Calculated properties

| Crystal | Symmetry | Case | Functional | Remark | Result | measured |
|---|---|---|---|---|---|---|
| Rb2SnBr3I3 | Fmm2 | - | r2SCAN | doubtful | reciprocal of the direction-averaged inverse hole effective mass 0.866 m0 | - |
| CSi2O6 | C222 | at 2 GPa | LDA | doubtful | reciprocal of the direction-averaged inverse hole effective mass 2.342 m0 | - |
| GeSi3O8 | C2 | +2% biaxial strain in the (001) plane, other dimensions held | PBE+D3(BJ) | - | reciprocal of the direction-averaged inverse hole effective mass 2.401 m0 | - |
| La2ScAlO6 | P4/mmm | - | PBE | doubtful | reciprocal of the direction-averaged inverse hole effective mass 0.772 m0 | - |
| CaSrSn2O6 | P4/mmm | - | r2SCAN | doubtful | reciprocal of the direction-averaged inverse hole effective mass 1.033 m0 | - |
| SiC | P3m1 | - | PBE | - | reciprocal of the direction-averaged inverse hole effective mass 0.566 m0 | SiC (4H, P63mc): hole mass 1 m_e (density-of-states) |
| SnGeSeTe | R3m | - | r2SCAN | - | reciprocal of the direction-averaged inverse hole effective mass 0.123 m0 | - |
| cubic CsPbBr3 | Pm-3m | -3% uniaxial strain along [110] | LAK | - | reciprocal of the direction-averaged inverse hole effective mass 0.211 m0; energy difference ΔE with respect to the unstrained lattice 1.754 meV atom⁻¹; applied uniaxial stress (σ > 0 for tension) -0.424 GPa | unstrained CsPbBr3 (Pnma): hole mass 0.26 m_e (angle-resolved photoelectron spectroscopy) |
| HfZr3O8 | Amm2 | +1.5% biaxial strain in the (001) plane | PBE | doubtful | reciprocal of the direction-averaged inverse hole effective mass 1.469 m0 | - |
| Sn3GeSi2N8 | C2 | - | WC | - | reciprocal of the direction-averaged inverse hole effective mass 1.508 m0 | - |
| KInP2S7 | C2 | +3% biaxial strain in the (010) plane, other dimensions held | r2SCAN | - | reciprocal of the direction-averaged inverse hole effective mass 1.563 m0; energy difference ΔE with respect to the unstrained lattice 6.477 meV atom⁻¹; mean biaxial stress (tension positive) 1.264 GPa | - |
| orthorhombic LaTaO4 | - | -1.2% biaxial strain in the (001) plane | PBE | doubtful | reciprocal of the direction-averaged inverse hole effective mass 2.485 m0 | - |
| ordered Sn0.25Si0.75O2 | C2 | - | PBEsol | doubtful | reciprocal of the direction-averaged inverse hole effective mass 4.211 m0 | - |
| ordered Cd0.5Zn0.5Se | P-4m2 | +3% biaxial strain in the (001) plane, other dimensions held | PBEsol | - | reciprocal of the direction-averaged inverse hole effective mass 0.160 m0; energy difference ΔE with respect to the unstrained lattice 15.62 meV atom⁻¹; mean biaxial stress (tension positive) 3.258 GPa | - |
| BaSr2Sn3O9 | P4/mmm | - | r2SCAN+rVV10 | doubtful | reciprocal of the direction-averaged inverse hole effective mass 1.110 m0 | - |
| YBi2O4Cl | P4/mmm | +1.5% uniaxial strain along [001] | PBEsol | - | reciprocal of the direction-averaged inverse hole effective mass 0.922 m0; energy difference ΔE with respect to the unstrained lattice 1.014 meV atom⁻¹; applied uniaxial stress (σ > 0 for tension) 1.301 GPa | - |
| ZrCoBi | F-43m | +4.5% biaxial strain in the (110) plane, other dimensions held | r2SCAN | - | reciprocal of the direction-averaged inverse hole effective mass 0.347 m0; energy difference ΔE with respect to the unstrained lattice 65.59 meV atom⁻¹; mean biaxial stress (tension positive) 10.65 GPa | - |
| WMoSe2Te2 | Imm2 | +3% uniaxial strain along [001] | PBE+D3(BJ) | - | reciprocal of the direction-averaged inverse hole effective mass 1.126 m0; energy difference ΔE with respect to the unstrained lattice 8.589 meV atom⁻¹; applied uniaxial stress (σ > 0 for tension) 4.126 GPa | - |
| half-Heusler HfPtGe | - | - | r2SCAN | - | reciprocal of the direction-averaged inverse hole effective mass 0.306 m0; G_Hill 68.72 GPa; VRH-averaged elastic modulus E 181.3 GPa; elastic tensor component C11 232.4 GPa; elastic tensor component C12 134.7 GPa | - |
| SnCaHf2O6 | Amm2 | - | r2SCAN | - | reciprocal of the direction-averaged inverse hole effective mass 1.612 m0 | - |
| Cs2PbSnI6 | P4/m | -3.6% biaxial strain in the (001) plane, other dimensions held | PBE | - | reciprocal of the direction-averaged inverse hole effective mass 0.091 m0 | - |
| YAlN2 | P3m1 | - | revPBE | - | reciprocal of the direction-averaged inverse hole effective mass 2.020 m0; G_Hill 44.07 GPa; VRH-averaged elastic modulus E 118.6 GPa; elastic tensor component C11 190.8 GPa; elastic tensor component C12 83.60 GPa | - |
| InGa2Al2N5 | R3m | +1.5% uniaxial strain along [1-100] | PBEsol | - | reciprocal of the direction-averaged inverse hole effective mass 0.608 m0; energy difference ΔE with respect to the unstrained lattice 1.998 meV atom⁻¹; applied uniaxial stress (σ > 0 for tension) 3.742 GPa | - |
| GaB3N3P | Pmm2 | - | GLLB-SC | doubtful | reciprocal of the direction-averaged inverse hole effective mass 0.473 m0 | - |
| SnGe3SeTe3 | Cm | +2% biaxial strain in the (001) plane | LDA | - | reciprocal of the direction-averaged inverse hole effective mass 0.281 m0 | - |
| Y4Ga3AlN8 | P-4 | - | PBE | doubtful | reciprocal of the direction-averaged inverse hole effective mass 1.659 m0 | - |
| ordered Hf0.75Zr0.25O2 | Pmm2 | - | WC | doubtful | reciprocal of the direction-averaged inverse hole effective mass 1.242 m0 | - |
| KBiHf2O6 | Pmm2 | - | r2SCAN | doubtful | reciprocal of the direction-averaged inverse hole effective mass 1.701 m0 | - |
| CsRbPtI6 | F-43m | -2.4% biaxial strain in the (111) plane | r2SCAN | doubtful | reciprocal of the direction-averaged inverse hole effective mass 0.842 m0 | - |
| ordered Ge0.5Si0.5O2 | P321 | at 9 GPa | r2SCAN | - | reciprocal of the direction-averaged inverse hole effective mass 1.653 m0 | - |
| Li5AuCl6 | C2/m | on the lattice of Li5AgCl6 | revPBE+D3 | doubtful | reciprocal of the direction-averaged inverse hole effective mass 2.675 m0 | - |
| W2Mo2Se5Te3 | P3m1 | -3% uniaxial strain along [11-20] | rev-vdW-DF2 | doubtful: the gap is so narrow that the bands may be inverted | reciprocal of the direction-averaged inverse hole effective mass 1.965 m0 | - |